How well do first-principles methods describe KC4O3N2H4Br (P21/c)?

### Volume
| source | value | notes |
|---|---|---|
| r2SCAN+rVV10 | 12.3 Å³/atom | calculated |
| r²SCAN | 12.95 Å³/atom | calculated |
| experiment | 12.91 Å³/atom | 298 K, diffraction |